Simulation summary

When CoNiAl2 (I4/mmm) is calculated with DFT (PBEsol), the calculated band gap Eg is 0.00 eV.
As measured, Pb9Sb8S21 (C2/c) has a band gap of 1.5 eV (powder, diffuse reflectance absorption edge). When Pb9Sb8S21 (C2/c) is calculated with hybrid DFT (HSE06), the calculated band gap Eg is 2.25 eV.
We ran HSE06+D3 on C6H8N2O2 (P21/c) (at 1 GPa) and found that its calculated band gap Eg is 3.16 eV.
We ran hybrid DFT (HSE06) on MnSnS4 (P2/m) (spins alternating (001) planes) and found that its calculated band gap Eg is 0.78 eV.
When RaCr2Bi2 (I4/mmm) (at 1.5 GPa) is calculated with DFT (PBEsol), the calculated band gap Eg is 0.00 eV.
We ran DFT (r2SCAN) on tetragonal La₅As₄Bi (I4/mmm) (-3% strain along the [110] axis, no transverse cell relaxation) and found that its calculated band gap Eg is 0.00 eV.
We ran DFT (PBEsol) on orthorhombic MoCoNi₂Si₅ (Imm2) ((100) biaxial strain, ε = +2%) and found that its calculated band gap Eg is 0.00 eV.
We ran MGGAC on monoclinic H₂VO₃ (C2/c) (moments aligned ferromagnetically) and found that its calculated band gap Eg is 1.10 eV.
We ran HSE12s on orthorhombic Sr₃MnFeO₇ (Cmmm) and found that its calculated band gap Eg is 0.00 eV.
When orthorhombic InAl₂P₂Sb (Imm2) is calculated with hybrid DFT (HSE06), the calculated band gap Eg is 1.18 eV.
We ran HSE06+D3 on trigonal SiP₂O₆F₂ (P3̄) and found that its calculated band gap Eg is 8.56 eV.
We ran WC on tetragonal La₂TiN₂Te₂ (I4/mmm) and found that its calculated band gap Eg is 0.00 eV.